Computed values

In experiments on Ta (P-421m), the volume is 18.41 Å³/atom (diffraction). revTPSS gives hcp Ta (P63/mmc) a cell volume per atom of 18.2 Å³/atom. DFT-r2SCAN gives Mo3TaCN (Cm) (biaxial ε∥ = +0.75%, (001) plane) a cell volume per atom of 12.7 Å³/atom. SevenNet-0 (machine-learned potential) gives SnMgSi2O6 (C2/c) a cell volume per atom of 13.8 Å³/atom. In experiments on YTaO4 (P2/c) at ambient pressure, the volume is 12.21 Å³/atom (diffraction). PET-OMAD-S (machine-learned potential) gives yttrium tantalate (YTaO4) (P-4m2) (pressure: 6 GPa) a cell volume per atom of 10.8 Å³/atom. Experiment gives unstrained BaTiO3 (Pm-3m) a volume of 12.89 Å³/atom (diffraction). vdW-DF-cx predicts that cubic barium titanate (+1% [110] uniaxial strain) has a cell volume per atom of 12.7 Å³/atom. PET-MAD-S 1.6 (machine-learned potential) gives ordered HfSi1.5Ge2.5 (I-4m2) a cell volume per atom of 24.2 Å³/atom. PET-OMat-S (machine-learned potential) predicts that ordered HfGe0.5Si0.5S (P-4m2) has a cell volume per atom of 17.1 Å³/atom. Experiment gives NaH (Fm-3m) a volume of 14.53 Å³/atom (diffraction). DFT-r2SCAN predicts that sodium hydride (NaH) (Fm-3m) has a cell volume per atom of 13.8 Å³/atom. PBE+D3(BJ) gives BiSbSe3 (R3m) (-0.5% biaxial strain in the (0001) plane) a cell volume per atom of 27.1 Å³/atom. PET-MAD-S 1.6 (machine-learned potential) gives In2Sr (P6/mmm) a cell volume per atom of 31.6 Å³/atom. PBE+D3 gives Ga2BAs3 (P3m1) (biaxial ε∥ = +1.2%, (10-10) plane) a cell volume per atom of 20.6 Å³/atom. PET-OMat-S (machine-learned potential) predicts that RhHfGe (P-62m) (biaxial ε∥ = -1.5%, (10-10) plane) has a cell volume per atom of 16.4 Å³/atom.